DFT-PBEsol predicts that Ti3HfCN3 (P4/mmm) has a calculated energy gap of 0.00 eV.
MACE-MPA-0 (machine-learned potential) predicts that Sc3Cu2Zn (P4/mmm) (+1% uniaxial strain along [110]) has a strain energy E_s of 0.613 meV atom⁻¹ and a longitudinal stress in uniaxial tension (+) or compression (−) of 1.109 GPa.
DFT-r2SCAN gives orthorhombic IrTa (#62) an average DOS within approximately ±0.2 eV of the Fermi level of 0.414 states/eV per atom and a relative energy E_rel (reference: P4/mmm structure) of 15.30 meV atom⁻¹.
DFT-PBEsol gives orthorhombic Zr2CaSrO6 (#44) (on the lattice of SrCaTi2O6) (remark: without LO-TO splitting) a highest phonon wavenumber at q = 0 (without LO–TO splitting) of 932 cm⁻¹.
PET-OMAD-S (machine-learned potential) predicts that orthorhombic Al5N4P (#44) has a shear modulus (VRH average) of 89.83 GPa, a VRH-averaged elastic modulus E of 227.1 GPa, a VRH Poisson's ratio of 0.264, an empirical-model Hv of 13.56 GPa, a longitudinal sound speed in the polycrystalline material of 9.531 km s⁻¹ and a S-wave velocity of the polycrystalline material of 5.397 km s⁻¹.
HSE12 gives SnTe2 (P63/mmc) (on the lattice of TiTe2) a calculated energy gap of 0.00 eV.
optPBE-vdW gives NbMnFeSn (F-43m) a min. optical phonon freq. at Γ (imag. as negative) of 170.5 cm⁻¹.
DFT-HSE06 gives cubic InCoIrLu (#216) a min. optical phonon freq. at Γ (imag. as negative) of 152.4 cm⁻¹.
MACE-MPA-0 (machine-learned potential) gives tetragonal NbLaBa2O6 (#87) a mean atomic volume of 16.7 A^3/atom. In experiments on NbLaBa2O6 (C2/m), the volume is 15.61 Å³/atom (300 K, diffraction).
r²SCAN-L predicts that rhombohedral Zn3HgCdS5 (#160) has a hole effective mass (harmonic mean over directions) of 0.477 m_e.
DFT-r2SCAN gives trigonal Zn4Cd2S3Te3 (#156) an electron effective mass of 0.14 m_e.
r²SCAN+rVV10 predicts that orthorhombic HgCdTe2 (#25) has a formation energy of -0.33 eV per atom.
PET-OMat-S (machine-learned potential) predicts that tetragonal Al3Ru4Mo (#123) (remark: without LO-TO splitting) has a highest phonon wavenumber at q = 0 (without LO–TO splitting) of 368 cm⁻¹.
DFT-HSE06 gives Cd4ZnSTe4 (R3m) a calculated energy gap of 1.14 eV.
DFT-r2SCAN gives hexagonal NbB4 (#194) a room-temperature resistivity of 17.2 micro-ohm cm.
TM predicts that hexagonal Ru3Sc3BP2 (#189) (remark: doubtful: it includes the strain energy of another functional's geometry) has a formation energy of -1.10 eV per atom.